DFT results

cubic RuRhAl$_2$ (No. 225), constrained to the RuNiAl$_2$ lattice
functional: optB88-vdW
DOS near E$_F$ (about ±0.2 eV): 0.271 states/eV per atom
⟨v$_F$⟩: 8.535 10⁵ m/s

triclinic MgZnI$_3$Br (No. 1)
functional: rVV10
volume: 37.4 A^3/atom

trigonal Mg$_3$CdZn$_4$S$_8$ (No. 156)
functional: PBEsol+D3
remark: doubtful: it includes the strain energy of another functional's geometry
formation energy per atom: -1.12 eV per atom

cubic Ti$_6$MoSn (No. 200)
functional: MS1
formation energy per atom: -0.12 eV per atom

Cd2Zn4S3Se3 (P3m1)
functional: hybrid DFT (HSE06)
calculated bandgap: 1.73 eV

Cr2Mn3Al (P4/mmm), +3% biaxial strain in the (001) plane
functional: HSEsol
calculated bandgap: 0.00 eV

tetragonal Ba$_2$Ca$_8$ZnCd (No. 139)
functional: MACE-MPA-0 (machine-learned potential)
bulk modulus B$_0$: 17 GPa

orthorhombic Nb$_5$Cr (No. 65)
functional: HSEsol
DOS near E$_F$ (about ±0.4 eV): 0.929 states/eV per atom
highest zone-center phonon frequency of the computed cell: 264.7 cm⁻¹

orthorhombic V$_5$Ir (No. 65)
functional: DFT (r2SCAN)
crystallographic density D$_x$: 9.366 g/cm³
mean nearest-neighbor separation: 2.565 angstrom
unit-cell edge length a: 4.209 angstrom
b: 8.964 angstrom
lattice parameter c: 4.200 angstrom
Ir-site bond length averaged over the 8 nearest neighbours: 2.585 angstrom

orthorhombic MoNi$_5$ (No. 65), at 4 GPa
functional: hybrid DFT (HSE06)
volume: 11.0 A^3/atom

rhombohedral barium metatitanate
functional: DFT (r2SCAN)
remark: without LO-TO splitting
highest-frequency Γ mode without LO–TO splitting: 525 cm⁻¹
experiment: highest zone-centre phonon = 522 cm⁻¹ (single crystal, Raman scattering)

cubic IrRhCdPb (No. 216), constrained to the IrRhCdGa lattice
functional: DFT-PBEsol
remark: without LO-TO splitting
highest-frequency Γ mode without LO–TO splitting: 224 cm⁻¹

hexagonal YTeF (No. 186)
functional: PBEsol+D3(BJ)
formation energy per atom: -2.45 eV per atom

rhombohedral MgZn$_4$SSe$_4$ (No. 160)
functional: DD-PBE0
calculated bandgap: 2.68 eV

rhombohedral CdAlSbSe (No. 160), ε$_{biax}$ = -3.6% in the (0001) plane, all other strains zero
functional: DFT (r2SCAN)
mean nearest-neighbor separation: 2.504 angstrom
minimum distance from Se to its nearest neighbors: 2.392 angstrom
longest Se bond length in the first coordination shell: 2.644 angstrom

rhombohedral BaPdNiGa (No. 160)
functional: LDA (VWN)
DOS near E$_F$ (about ±0.2 eV): 0.535 states/eV per atom
⟨v$_F$⟩: 4.315 10⁵ m/s

trigonal CaAg$_2$S$_2$ (No. 164)
functional: LDA (VWN)
directionally averaged hole effective mass (harmonic mean): 0.334 m_e

tetragonal La$_4$Co$_3$IrGe$_4$ (No. 121)
functional: hybrid DFT (HSE06)
remark: doubtful
LaCoGe–LaIrGe mixing energy (P4/nmm endmembers as reference): 33.47 meV atom⁻¹

monoclinic SrCa$_3$Sb$_4$N$_4$ (No. 8)
functional: PET-OMAD-S (machine-learned potential)
volume: 20.9 A^3/atom

tetragonal LaMg$_2$Cu$_2$ (No. 139)
functional: MS1
remark: doubtful: the cell isn't fully relaxed
volume: 20.9 A^3/atom

tetragonal gold(III) phosphate (AuPO$_4$) (No. 82)
functional: DFT (LDA)
electron band mass: 4.02 m_e

rhombohedral ScInSb$_2$Te$_6$ (No. 160)
functional: optB88-vdW
DOS near E$_F$ (about ±0.2 eV): 0.225 states/eV per atom

rhombohedral LaCuSe$_2$ (No. 166)
functional: hybrid DFT (HSE06)
softest optical mode frequency at q = 0 (negative if unstable): 60.25 cm⁻¹

tetragonal La$_2$PSb (No. 123)
functional: hybrid DFT (HSE06)
remark: without LO-TO splitting
highest-frequency Γ mode without LO–TO splitting: 163 cm⁻¹

RbAgS (P63/mmc)
functional: DFT (LDA)
volume: 24.8 A^3/atom

hexagonal ZrWC (No. 189)
functional: SCAN+rVV10
formation energy per atom: 0.09 eV per atom

hexagonal Ta$_6$GeSi$_2$ (No. 189)
functional: HSEsol
volume: 16.1 A^3/atom

orthorhombic columbium carbide (NbC) (No. 63), constrained to the NbB lattice
functional: r2SCAN+SOC
DOS near E$_F$ (about ±0.2 eV): 0.537 states/eV per atom
⟨v$_F$⟩: 5.863 10⁵ m/s

trigonal Zr$_4$STe$_7$ (No. 156)
functional: rVV10
softest optical mode frequency at q = 0 (negative if unstable): 10.56 cm⁻¹

tetragonal K$_2$Bi$_2$O$_2$SSe (No. 99)
functional: r2SCAN+D3(BJ)
electron band mass: 0.26 m_e

trigonal GaBP$_2$ (No. 156)
functional: DFT (r2SCAN)
unit-cell edge length a: 3.507 angstrom
lattice parameter c: 5.920 angstrom
crystallographic density D$_x$: 3.753 g/cm³
mean nearest-neighbor separation: 2.082 angstrom
minimum distance from B to its nearest neighbors: 1.980 angstrom
longest B bond length in the first coordination shell: 2.117 angstrom

monoclinic CaBiBS$_4$ (No. 12)
functional: DFT-PBEsol
directionally averaged hole effective mass (harmonic mean): 0.604 m_e
highest zone-center phonon frequency of the computed cell: 883.2 cm⁻¹